formula; space group; case; theory; atomic volume [Å^3/atom]; experimental value
tetragonal cerium ruthenium silicide (CeRu₂Si₂); I4/mmm, tetragonal; under biaxial strain of -0.5% in the (001) plane; SevenNet-0 (machine-learned potential); 17.1; unstrained CeRu2Si2 (I4/mmm): volume 17.15 Å³/atom (diffraction)
antifluorite K₂Se; -; -; vdW-DF-cx; 37.7; volume 37.69 Å³/atom (diffraction)
monoclinic scandium gallium nitride (Sc₃GaN₄); C2/m, monoclinic; -; GGA-PBEsol; 10.8; -
Ga3AlPAs3; Cm; -; GGA-PBEsol; 22.1; -
antifluorite Mg2Ge; Fm-3m; -; GGA-PBE; 22.1; -
Ni2NBr; P3m1; -; PET-MAD-S 1.6 (machine-learned potential); 14.5; -
tetragonal Ta-Al compound TaAl; P4/mmm, tetragonal; +2% strain applied along the [001] axis; GGA-PBE; 16.9; -
rhombohedral aluminum gallium tungsten oxide (Al₃Ga₃WO₁₂); R3, rhombohedral; at p = 9 GPa; r2SCAN meta-GGA; 9.3; -
rhombohedral MgZnGe₂O₆; R3, rhombohedral; +2.4% strain applied along the [112̄0] axis; MACE-MPA-0 (machine-learned potential); 10.3; -
trigonal SiC; P3m1, trigonal; at p = 4.5 GPa; GFN1-xTB (tight binding); 11.1; SiC (R3m) at ambient pressure: volume 10.34 Å³/atom (diffraction)
tetragonal Ba₂SeS; P4/mmm, tetragonal; under biaxial strain of +3.6% in the (001) plane; MACE-MPA-0+D3(BJ) (machine-learned potential); 36.5; -
CoNi3Ge2Si2; Pm; -2.25% biaxial strain in the (001) plane; GGA-PBE; 12.6; -